Computed values

Q: What does HSE06 give for the Mg2O3Zn (10-10) surface [P-3m1, trigonal] (7.8 Å thin film)?
A: The electron affinity is 3.80 eV.

Measurements on MgO (rocksalt, Fm-3m) find an electron affinity of 0.85 eV (300 K).
Task: estimate the HSE06@PBE result for the MgO (110) surface (4.5 Å thin film).
Answer: electron affinity 2.85 eV

Q: What does LDA give for the MgO3Si (001) surface [C2/m, monoclinic] (5.5 Å thin film)?
A: The electron affinity is 3.93 eV.

Q: What does PBE give for the zinc-blende Sn0.5Ge0.5 (110) surface (6.6 Å film with H-terminated surfaces)?
A: The electron affinity is 3.81 eV.

Task: estimate the HSE06@PBE result for a sheet of ZrS2 [P-3m1] (1 layer).
Answer: electron affinity 4.84 eV

When O2Zr (phase not stated) is measured, the electron affinity is 2.5 eV.
Q: What does PBE give for the tetragonal O2Zr (100) surface (5.3 Å thin film)?
A: The electron affinity is 2.01 eV.

As measured, HgTe (F-43m) has an electron affinity of 5.5 eV.
Q: What does HSE06 give for the cubic HgTe (110) surface [F-43m, cubic] (9.2 Å thin film)?
A: The electron affinity is 4.03 eV.

Task: estimate the PBEsol result for the Ca2IN (11-20) surface [R-3m, rhombohedral] (5.6 Å thin film).
Answer: electron affinity 2.56 eV

In the lab, PbSe (Fm-3m) shows an electron affinity of 4.2 eV.
Q: What does PBE give for a sheet of PbSe [Cmcm] (2 layers)?
A: The electron affinity is 3.22 eV.

Q: What does r2SCAN give for the tetragonal LaO4V (100) surface [I4_1/amd, tetragonal] (11.3 Å thin film)?
A: The electron affinity is 4.11 eV.

In experiments on BN (cubic, F-43m), the electron affinity is -0.3 eV.
Task: estimate the PBEsol result for a sheet of BN [P-6m2] (4 layers) (remark: doubtful).
Answer: electron affinity 1.78 eV

Q: What does HSE06@PBE give for the As3NSi3 (0001) surface [P6_3/m, hexagonal] (5.7 Å thin film)?
A: The electron affinity is 4.15 eV.

Task: estimate the PBE result for the (010) surface of Ga3PAs2 [Imm2] (11.8 Å film).
Answer: electron affinity 3.80 eV

Task: estimate the HSE06 result for the (010) surface of Ge2BiSbTe5 [Cm] (6.2 Å film) (remark: doubtful: differences from other cells or methods may come from unequal k-meshes, smearings or other settings).
Answer: electron affinity 3.77 eV

Q: What does LDA give for an isolated sheet of chloromagnesite (Cl2Mg) (thickness of 2 layers)?
A: The electron affinity is 2.75 eV.

Q: What does PBEsol give for the (10-10) surface of hexagonal-diamond Ge [P63/mmc] (10.4 Å film, hydrogen-capped)?
A: The electron affinity is 3.62 eV.

Q: What does PBE+D3(BJ) give for an isolated sheet of BiSSbTe2 [R3m, rhombohedral] (1 monolayer) (remark: doubtful)?
A: The electron affinity is 4.83 eV.

Q: What does HSEsol give for the (010) surface of ScGaAlN3 [Imm2] (6.6 Å film)?
A: The electron affinity is 2.14 eV.

Task: estimate the HSEsol result for the As3GaIn2 (11-20) surface [P3m1, trigonal] (4.2 Å thin film).
Answer: electron affinity 3.44 eV

Task: estimate the HSE06@PBE result for a slab model of the (0001) surface of Al2O3 (approximately 11 Å thick).
Answer: electron affinity 1.38 eV

Experimentally, CdS (P63mc) has an electron affinity of 4.5 eV (approximate value).
Q: What does PBE give for the CdS (11-20) surface [P6_3/mmc, hexagonal] (3.8 Å thin film)?
A: The electron affinity is 4.41 eV.

As measured, InSe (layered, R3m) has an electron affinity of 4.45 eV (few layers).
Task: estimate the PBEsol result for the InSe (001) surface [Pnnm, orthorhombic] (4.1 Å thin film).
Answer: electron affinity 4.21 eV

Q: What does PBE+D3(BJ) give for an isolated sheet of CdCl2 [P-4m2, tetragonal] (thickness of 3 layers)?
A: The electron affinity is 4.63 eV.

Q: What does PBEsol give for the ordered MgCl1.5Br0.5 (11-20) surface [P-6m2, hexagonal] (6.5 Å thin film)?
A: The electron affinity is 3.60 eV.

Q: What does r2SCAN+D3(BJ)-ATM give for a sheet of Zr4N4Cl3I (remark: doubtful)?
A: The electron affinity is 4.58 eV.

Q: What does PBEsol give for a slab model of the (11-20) surface of As2MgSi (~10 Å thick, indexed on the ordered crystal's axes)?
A: The electron affinity is 4.31 eV.

Task: estimate the PBE result for the rock-salt NSc (001) surface (11.3 Å thin film).
Answer: electron affinity 3.52 eV

Q: What does HSE06@PBE give for the ordered ZnS0.75Se0.25 (11-20) surface [P3m1, trigonal] (3.8 Å thin film)?
A: The electron affinity is 2.76 eV.

Q: What does HSE06@PBE give for an isolated sheet of GaS [R-3m, rhombohedral] (1 monolayer)?
A: The electron affinity is 3.35 eV.

Q: What does PBEsol give for the (100) surface of Sr2ZrTiO6 [I4/m] (11.2 Å film)?
A: The electron affinity is 3.16 eV.

Q: What does LDA give for an isolated sheet of Ga3In3S3SeTe2 (remark: doubtful)?
A: The electron affinity is 3.76 eV.

Task: estimate the PBE result for the (11-20) surface of CdHgSe2 [P3m1] (4.4 Å film).
Answer: electron affinity 3.99 eV